{"formula": "MgCdZn₃S₅", "sg": "R3m", "xc": "PBEsol", "remark": "without LO-TO splitting", "top zone-centre optical mode [cm-1]": 388}
{"formula": "Ti₃RuCd₂", "sg": "P4/mmm", "xc": "r2SCAN", "average DOS within approximately ±0.4 eV of the Fermi level [states/eV per atom]": 0.720, "spin polarisation of the electronic states near the Fermi level [%]": -5.24, "maximum local spin moment [μB]": 0.987}
{"formula": "HfTi₂In", "sg": "P4/mmm", "xc": "PET-MAD-S 1.6 (machine-learned potential)", "remark": "without LO-TO splitting", "top zone-centre optical mode [cm-1]": 258}
{"formula": "MgGeTe2", "sg": "R-3m", "xc": "PBEsol", "bulk modulus [GPa]": 53}
{"formula": "Ag2Zn2AlGaS6", "sg": "P1", "xc": "r2SCAN", "effective mass of electrons [m_e]": 0.21}
{"formula": "La₂Au₂S₅O", "sg": "P1", "xc": "PBEsol", "volume per atom [Å^3/atom]": 21.9}
{"formula": "BaSnS₂", "sg": "Pm", "xc": "PET-MAD-S 1.6 (machine-learned potential)", "volume per atom [Å^3/atom]": 28.7, "lab value": "BaSnS2 (P21/c): volume 28.57 Å³/atom (diffraction)"}
{"formula": "Au₂CuAl", "sg": "P4/mmm", "xc": "MS-PBEl", "volume per atom [Å^3/atom]": 15.0}
{"formula": "Cd₃STe₂", "sg": "Cmc2₁", "xc": "vdW-DF-C09", "formation energy from the elements [eV per atom]": -0.42}
{"formula": "Y₂ScNiCu₂Al₃", "sg": "Amm2", "xc": "r2SCAN", "average DOS within approximately ±0.2 eV of the Fermi level [states/eV per atom]": 0.721}
{"formula": "Sn₂GeSi₂C", "sg": "Cm", "xc": "r2SCAN+D3(BJ)-ATM", "volume per atom [Å^3/atom]": 20.8}
{"formula": "Pb₄S₃SeTe₄", "sg": "P3m1", "xc": "HSEsol+SOC", "calculated energy band gap [eV]": 0.00}
{"formula": "Cu3Ga2Al", "sg": "P4/mmm", "xc": "r2SCAN", "volume per atom [Å^3/atom]": 13.3}
{"formula": "W₅TaAl₂", "sg": "P4̄m2", "xc": "EAM (force field)", "Voigt–Reuss–Hill shear modulus [GPa]": 109.3, "modulus of elasticity (Hill average) [GPa]": 287.9, "single-crystal elastic constant C11 [GPa]": 456.7, "single-crystal elastic constant C12 [GPa]": 158.6, "single-crystal elastic constant C13 [GPa]": 162.7, "single-crystal elastic constant C33 [GPa]": 480.2}
{"formula": "PtAu₂", "sg": "C2/m", "case": "uniaxial [100] strain of -1.2%", "xc": "CHGNet 0.3.0 (machine-learned potential)", "volume per atom [Å^3/atom]": 17.3}
{"formula": "WMnRuAl", "sg": "F4̄3m", "xc": "MACE-MPA-0 (machine-learned potential)", "Voigt–Reuss–Hill shear modulus [GPa]": 94.79, "modulus of elasticity (Hill average) [GPa]": 252.2, "single-crystal elastic constant C11 [GPa]": 335.7, "single-crystal elastic constant C12 [GPa]": 204.3, "single-crystal elastic constant C44 [GPa]": 121.2, "Poisson's ratio (Hill)": 0.331}
{"formula": "CuSnS₃", "sg": "R3̄", "xc": "LDA", "remark": "doubtful: it includes the strain energy of another functional's geometry", "formation energy from the elements [eV per atom]": -0.30}
{"formula": "beta-Ga2O3", "sg": "C2/m", "case": "-2% uniaxial strain along [010]", "xc": "HSE06", "calculated energy band gap [eV]": 4.26, "lab value": "unstrained Ga2O3 (β, C2/m): band gap 4.6 eV"}
{"formula": "BaRuIrGe₂", "sg": "I4̄m2", "xc": "PBEsol+DMFT", "largest long-lived d-shell local moment in the paramagnetic state [μB]": 0.069, "maximum instantaneous local moment of a d shell [μB]": 1.437, "quasi-particle mass in units of the bare band mass": 1.078}
{"formula": "Lu₃C₂", "sg": "P3̄m1", "case": "in the Y₃C₂ lattice", "xc": "r2SCAN+SOC", "average DOS within approximately ±0.2 eV of the Fermi level [states/eV per atom]": 0.266}
{"formula": "Cu₂ZnGeSeS₂Te", "sg": "Cm", "xc": "r2SCAN0", "volume per atom [Å^3/atom]": 21.3}
{"formula": "strontium chloride", "sg": "Pnma", "xc": "r2SCAN", "ω_max(Γ) of the simulation cell [cm-1]": 215.8}
{"formula": "CdTiTeO₆", "sg": "P312", "xc": "HSE06", "calculated minimum direct band gap [eV]": 4.367}
{"formula": "BaMgIn₂Ge", "sg": "Imm2", "xc": "HSE06", "formation energy from the elements [eV per atom]": -0.43}